Li3VO4 (Pmn21): calculated and measured properties

Band gap. Calculations give 7.00 eV with GW (G0W0 from r2SCAN), 5.74 eV with HSE, 4.01 eV with GGA-PBEsol, 4.45 eV with r²SCAN, 3.99 eV with LDA, 4.48 eV with r2SCAN+U+rVV10, 5.74 eV with HSE06 with spin-orbit coupling, 3.84 eV with BLYP, 4.24 eV with PBE+U, 7.56 eV with DD-r2SCANH, 4.17 eV with TPSS, 3.93 eV with GGA-PBE, 4.47 eV with r2SCAN+D3 and 3.89 eV with RPBE. Measurements give 3.87 eV (optical gap, single crystal, UV-visible transmission edge).

Volume. Calculations give 10.96 Å³/atom with PBE+U, 10.1 Å³/atom with LDA, 10.47 Å³/atom with r²SCAN, 10.47 Å³/atom with r2SCAN+U, 11.35 Å³/atom with BLYP, 10.52 Å³/atom with HSE, 11.16 Å³/atom with MACE-MPA-0 (machine-learned potential), 10.25 Å³/atom with r2SCAN+D3, 10.48 Å³/atom with PET-OMAD-S (machine-learned potential), 10.86 Å³/atom with GGA-PBE, 10.5 Å³/atom with GGA-PBEsol, 10.34 Å³/atom with r2SCAN+U+rVV10, 11.12 Å³/atom with SevenNet-0 (machine-learned potential) and 10.95 Å³/atom with PET-OMat-S (machine-learned potential). Experiment gives 10.65 Å³/atom (diffraction).

Highest zone-center phonon (calculated without LO-TO splitting). Calculations give 843.6 cm⁻¹ with GGA-PBEsol, 821.1 cm⁻¹ with GGA-PBE and 852 cm⁻¹ with r²SCAN. In the lab it is 884 cm⁻¹ (powder, infrared absorption).

Static dielectric constant. Calculations give 6.975 with GGA-PBE, 6.508 with r²SCAN and 6.6 with GGA-PBEsol. Experiment gives 6.65 (powder, microwave dielectric measurement).